{"compound": "NaPF6", "space_group": "Fm-3m", "method": "r²SCAN", "optical permittivity ε_opt": 1.65, "lowest optical phonon frequency [1/cm]": -40, "max. Gamma-point phonon frequency (incl. LO/TO splitting) [1/cm]": 918}
{"compound": "Pd-Bi compound PdBi", "space_group": "P213", "method": "r²SCAN", "total magnetic moment per atom [μ_B/atom]": 0.00}
{"compound": "lutetium silver scandium oxide (LuAg2ScO4)", "space_group": "P2/m", "method": "r²SCAN", "r2SCAN-calculated ε_inf": 5.13}
{"compound": "hafnium cadmium boride (Hf3CdB4)", "space_group": "P-6m2", "method": "r²SCAN", "total magnetic moment per atom [μ_B/atom]": 0.00}
{"compound": "sodium oxide (Na2O2)", "space_group": "P-62m", "method": "r²SCAN, of the electrons alone, at long wavelengths", "optical index n": 1.536, "birefringence magnitude": 0.162}
{"compound": "strontium yttrium hydride (Sr2YH7)", "space_group": "P3m1", "method": "rev-vdW-DF2", "total magnetic moment per atom [μ_B/atom]": 0.00}
{"compound": "YBi(AsO4)2", "space_group": "I-4m2", "method": "HSE06", "total magnetic moment per atom [μ_B/atom]": 0.00}
{"compound": "YNbCo2Ge2Si2", "space_group": "Pmma", "method": "r²SCAN", "theoretical density [g/cm^3]": 6.73, "decomposition energy (negative if stable) [meV/atom]": 231, "cohesive energy of the solid [eV atom⁻¹]": 5.04, "DOS(E_F) [per eV per atom]": 0.34}
{"compound": "BaGa4O7", "space_group": "C2/c", "method": "r²SCAN+rVV10", "total magnetic moment per atom [μ_B/atom]": 0.00}
{"compound": "Ba2As3P4Br", "space_group": "P21/m", "system": "temperature: 300", "method": "Boltzmann equation in PET-OMAD, on a structure that the potential relaxed and DFT didn't", "MLIP-BTE ⟨κ_lat⟩ at room temperature [W m-1 K-1]": 0.50, "lattice thermal conductivity along the most conductive direction at room temperature from the Boltzmann transport equation with a machine-learned potential [W m-1 K-1]": 0.50, "lattice contribution to the thermal conductivity at room temperature, minimized over direction (Boltzmann equation, ML interatomic potential) [W m-1 K-1]": 0.49, "anisotropy factor κ_lat(max)/κ_lat(min) at room temperature from the BTE with MLIP force constants": 1.02, "κ_L,avg (300 K, isotopically pure, BTE, MLIP) [W m-1 K-1]": 0.50, "MLIP-predicted mean relative line width of the phonon modes at room temperature from the Peierls-Boltzmann equation [%]": 4.0}
{"compound": "yttrium mercury telluride (Y4HgTe3)", "space_group": "Cmmm", "method": "r²SCAN+rVV10", "total magnetic moment per atom [μ_B/atom]": 0.00}
{"compound": "cesium tungsten selenide (CsW3Se9)", "space_group": "P1", "method": "r²SCAN+rVV10", "ΔH_f [eV atom⁻¹]": -0.55}
{"compound": "Zr2VO5(PO4)", "space_group": "Aem2", "method": "PBEsol, of the electrons alone, at long wavelengths", "optical index n": 2.012, "birefringence magnitude": 0.211}
{"compound": "Li2CoSi", "space_group": "F-43m", "method": "r²SCAN", "theoretical density [g/cm^3]": 3.70, "cohesive energy of the solid [eV atom⁻¹]": 3.29, "DOS(E_F) [per eV per atom]": 0.54}
{"compound": "rubidium thallium platinum selenide (RbTlPt3Se4)", "space_group": "Cm", "method": "r²SCAN+rVV10", "total magnetic moment per atom [μ_B/atom]": 0.00}
{"compound": "Y-Mg-Ni compound Y2MgNi2", "space_group": "Cmmm", "method": "GGA-PBE", "spin polarization of the current (negative for minority spin) [%]": 0.0}
{"compound": "zirconium beryllium silicide (ZrBeSi)", "space_group": "P63/mmc", "method": "r²SCAN", "300 K resistivity of 8-nm-wide square nanowires calculated with the r²SCAN functional [uOhm cm]": 58.5}
{"compound": "zirconium telluride (ZrTe)", "space_group": "P4/nmm", "method": "r²SCAN+rVV10", "mean atomic volume [Å³ per atom]": 25.3, "experiment": "ZrTe (P-6m2): volume = 23.68 Å³/atom (diffraction)"}
{"compound": "LuOI", "space_group": "P4/nmm", "method": "PBE0", "E_g (PBE0) [eV]": 4.90}
{"compound": "gold lead antimonide (Au2PbSb)", "space_group": "P-6m2", "method": "r²SCAN+rVV10", "mean atomic volume [Å³ per atom]": 24.2}
{"compound": "rubidium indium sulfide (RbInS2)", "space_group": "I4/mcm", "method": "r²SCAN+rVV10", "ΔH_f [eV atom⁻¹]": -1.15}
{"compound": "Zn(SeCN)2", "space_group": "Fdd2", "method": "HSE06", "calculated minimum direct band gap [eV]": 4.89}
{"compound": "cubic Cs2AgInCl6", "method": "r²SCAN+rVV10", "calculated energy band gap [eV]": 1.54}
{"compound": "Li-Nb-Al compound LiNbAl2", "space_group": "I4/mmm", "method": "r²SCAN", "ΔH_f [eV atom⁻¹]": -0.09}
{"compound": "α-MnAs", "method": "r²SCAN", "theoretical density [g/cm^3]": 6.21, "decomposition energy (negative if stable) [meV/atom]": -72, "cohesive energy of the solid [eV atom⁻¹]": 3.50, "DOS(E_F) [per eV per atom]": 0.40, "experiment": "density = 6.18 g/cm³"}
{"compound": "potassium scandium oxide (KScO2)", "space_group": "R-3m", "method": "HSE06, of the electrons alone, at long wavelengths", "birefringence magnitude": 0.136, "optical index n": 1.841}
{"compound": "magnesium osmium hydride (Mg2OsH6)", "space_group": "R-3", "method": "r²SCANh", "mean atomic volume [Å³ per atom]": 8.1}
{"compound": "bismuth mercury beryllium fluoride (BiHg2BeF7)", "space_group": "Pc", "method": "HSE06", "calculated minimum direct band gap [eV]": 4.76, "calculated electronic band gap E_g with SOC included [eV]": 4.71, "theoretical density [g/cm^3]": 5.12, "decomposition energy (negative if stable) [meV/atom]": 36}
{"compound": "Rb2NaMg3Bi3", "space_group": "P-6", "system": "temperature: 300", "method": "Boltzmann equation in PET-MAD, on a structure that the potential relaxed and DFT didn't", "off-diagonal share of the lattice thermal conductivity at room temperature in an MLIP-based BTE calculation [%]": 13, "MLIP-BTE ratio of four-phonon to total scattering for heat-conducting modes at room temperature [%]": 8, "MLIP-BTE mean free path Λ_50 at 50% thermal conductivity accumulation at room temperature [nm]": 24.1, "κ_L along a at room temperature (MLIP, BTE) [W m-1 K-1]": 0.53, "BTE-calculated LTC along the b axis at room temperature using a machine-learning force field (MLFF) [W m-1 K-1]": 0.53, "κ_L along c at room temperature (MLIP-BTE) [W m-1 K-1]": 1.75}
{"compound": "PdGeS3", "space_group": "Pmma", "method": "r²SCAN+rVV10", "ΔH_f [eV atom⁻¹]": -0.42}
{"compound": "Ru2BeSi", "space_group": "Fm-3m", "method": "anisotropic Eliashberg theory in PBEsol", "superconducting critical temperature T_c (anisotropic Migdal–Eliashberg) [K]": 0.8}
{"compound": "lutetium nickel arsenide (LuNiAs)", "space_group": "P-62m", "method": "r²SCAN", "total magnetic moment per atom [μ_B/atom]": 0.00}